Calculated properties

At the BEEF-vdW level, Heusler SnTiPd2 (Fm-3m, no. 225) shows a lattice parameter a of 6.500 angstrom. When SnTiPd2 (Fm-3m) is measured, a = 6.335 Å (cubic MnCu2Al-type full Heusler, 300 K, powder XRD). According to OFR2, uranium trisilicide (Pm-3m, no. 221) has a lattice parameter a of 3.995 angstrom. As measured, it has a = 4.03 Å (cubic, X-ray diffraction). According to PBE0, CsCl-type cesium bromide has a calculated direct band gap of 6.23 eV. Measurements on it find a band gap of 7.5 eV (mean value). At the BEEF-vdW level, lanthanum hafnate pyrochlore shows a V/N of 14.6 Å³ per atom. At the PBE+D3 level, fluorite-type strontium chloride (Fm-3m, no. 225) shows a lattice parameter a of 6.958 angstrom. In the lab, it shows a = 6.994 Å (cubic). According to PET-OMATPES (a learned potential that was trained on r2SCAN), at its own relaxed structure and not DFT's, CsCl-type RhGd has an E_f of -0.81 eV atom⁻¹. As measured, it has a formation enthalpy of -144.8 kJ/mol (powder, direct synthesis calorimetry). According to r2SCAN, NaSi3BO8 (P-1) has an atomisation energy per atom of 6.25 eV atom⁻¹. At the r2SCAN+D3 level, Rb3Sb2Br9 (P-3m1, no. 164) shows a V/N of 35.9 Å³ per atom. Experimentally, Rb3Sb2Br9 (P-3m1) has a volume of 37.89 Å³/atom (diffraction). At the r2SCAN+D4 level, EuPd2Si2 (europium palladium silicide) (I4/mmm, no. 139) shows an E_f of -0.87 eV atom⁻¹. According to r2SCAN+D4, orthorhombic antimony selenide (Pnma, no. 62) has a static ε_r of 69.5. As measured, it has a static permittivity of 110 (at 10 GHz, approximate). According to G₀W₀@r2SCAN, carbon (Fd-3m, no. 227) (r²SCAN-relaxed geometry) has a calculated direct band gap of 7.60 eV. Experiment gives it a smallest direct gap of 7.3 eV (ultraviolet reflectance with Kramers-Kronig analysis). At the RPBE level, Mn4Nb2O9 (manganese niobium oxide) (P-3c1, no. 165) shows a Mn spin moment of 4.06 μ_B. Experimentally, it has an ordered moment of 5 μB (ordered corundum, for Mn). At the PBE+D3 level, SmBiW2O9 (samarium bismuth tungsten oxide) (Pnma, no. 62) shows an E_f of -2.33 eV atom⁻¹. At the PBEsol level, LBO (lithium triborate) shows a lattice parameter a of 8.381 angstrom, a lattice parameter b of 7.348 angstrom and a unit cell dimension c of 5.224 angstrom. In the lab, it shows a = 8.444, b = 7.377, c = 5.189 Å (173 K, diffraction, on the paper's own axes). At the r2SCAN+rVV10 level, LuCo3B2 (lutetium cobalt boride) (P6/mmm, no. 191) shows a net magnetic moment μ of 0.04 μB/atom. According to r2SCAN with spin-orbit coupling, by independent particles and with the shift to HSE06's gap, rock-salt rubidium iodide (Fm-3m, no. 225) (structure relaxed with r2SCAN+rVV10) has an ε_∞ of 2.88. As measured, it has an electronic permittivity of 2.61 (rock salt).